Computed values

| formula | symmetry | case | functional | remark | result | measured |
|---|---|---|---|---|---|---|
| Al3B5N8 | Imm2, orthorhombic | - | optB88-vdW | - | effective mass of electrons 0.60 m₀ | - |
| SiO2 | P6_322, hexagonal | under 6 GPa pressure | HSE06@PBE | - | theoretical lowest direct bandgap 7.542 eV | SiO2 (P42/mnm) at ambient pressure: optical gap 8.75 eV (single crystal, 290 K, optical absorption threshold) |
| CoGe3 | P4_2/mnm, tetragonal | - | PET-OMat-S (machine-learned potential) | - | atomic volume 17 Å³ per atom | - |
| CoNi2Ru | Cmmm | - | DFT (PBEsol) | - | DOS near E_F (about ±0.2 eV) 1.429 states/eV per atom; ⟨v_F⟩ 2.593 10⁵ m/s; degree of spin polarisation around E_F -35.92 %; maximum atom-resolved spin moment 1.833 μB | - |
| Hg3SeTe2 | P-3m1, trigonal | - | DFT-LDA | doubtful | DOS near E_F (about ±0.2 eV) 0.489 states/eV per atom | - |
| IrNiSi2 | Pm | - | DFT (PBEsol) | - | average Ir-site bond length (10 nearest neighbors) 2.584 Å | - |
| rutile-type CaBr2 | P4_2/mnm, tetragonal | - | r2SCAN meta-GGA | - | cell parameter a 6.813 Å; lattice parameter c 4.367 Å; crystallographic density D_x 3.275 g cm⁻³; nearest-neighbor distance averaged over all atoms 2.900 Å | CaBr2 (Pnnm): density 3.353 g/cm³ (given as specific gravity) |
| 21R-SiC | - | uniaxially strained by +4.5% along [0001], zero transverse strain | DFT (PBEsol) | - | nearest-neighbor distance averaged over all atoms 1.901 Å; shortest Si–X distance (X in the first shell) 1.901 Å; first-shell Si bond distance (max.) 1.964 Å | - |